{"formula": "CdCu3Mg2Y3", "sg": "Amm2, orthorhombic", "case": "biaxial ε∥ = -1.5%, (001) plane", "xc": "PET-OMAD-S (machine-learned potential)", "V/N [Å3/atom]": 20}
{"formula": "Bi2ITe", "sg": "R-3m, rhombohedral", "case": "biaxial ε∥ = -0.8%, (0001) plane", "xc": "r²SCAN+D3(BJ)", "V/N [Å3/atom]": 38}
{"formula": "CGe4Si", "sg": "P3m1, trigonal", "xc": "SG4", "V/N [Å3/atom]": 18}
{"formula": "chalcopyrite AgGaS2", "sg": "I-42d", "case": "+2% uniaxial strain along [100]", "observed": "unstrained AgGaS2 (I-42d): volume = 21.30 Å³/atom (diffraction)", "xc": "WC", "V/N [Å3/atom]": 21}
{"formula": "Al5As4InP2", "sg": "P3m1, trigonal", "xc": "GFN1-xTB (tight binding)", "V/N [Å3/atom]": 22}
{"formula": "Sc2SnSb", "sg": "Cmcm", "xc": "r²SCAN+SOC", "V/N [Å3/atom]": 25}
{"formula": "Be4HgSeTe4", "sg": "Cm, monoclinic", "case": "P = 4.5 GPa", "xc": "PET-MAD-S 1.6 (machine-learned potential)", "V/N [Å3/atom]": 22}
{"formula": "Ni3Pt4Cu", "sg": "P4/mmm", "case": "+1% uniaxial strain along [001]", "xc": "r2SCAN", "remark": "doubtful", "V/N [Å3/atom]": 13}
{"formula": "FeO6RuSr2", "sg": "C2/m, monoclinic", "case": "+0.5% [100] uniaxial strain", "xc": "PBEsol", "remark": "doubtful", "V/N [Å3/atom]": 12}
{"formula": "Br14C22", "sg": "C2/m, monoclinic", "xc": "HSE06+D3", "V/N [Å3/atom]": 22}
{"formula": "AgRuW2", "sg": "Pmm2, orthorhombic", "case": "P = 4 GPa", "xc": "r2SCAN", "V/N [Å3/atom]": 15}
{"formula": "double perovskite CaIrO6Sr2", "xc": "PBEsol", "remark": "not the ground state", "V/N [Å3/atom]": 14}
{"formula": "CdSe4Zn3", "sg": "Cm, monoclinic", "xc": "PET-OMat-S (machine-learned potential)", "V/N [Å3/atom]": 25}
{"formula": "BaFe2O5Y", "sg": "P4/mmm, tetragonal", "observed": "volume = 12.94 Å³/atom (diffraction)", "xc": "r2SCAN", "remark": "doubtful", "V/N [Å3/atom]": 13}
{"formula": "ScAgZnAl", "sg": "F-43m", "xc": "MACE-MPA-0 (machine-learned potential)", "V/N [Å3/atom]": 17}
{"formula": "BrO2U", "sg": "Cmcm, orthorhombic", "case": "+2.4% [100] uniaxial strain", "observed": "unstrained BrO2U (Cmcm): volume = 20.63 Å³/atom (diffraction)", "xc": "r²SCAN+D3(BJ)", "V/N [Å3/atom]": 21}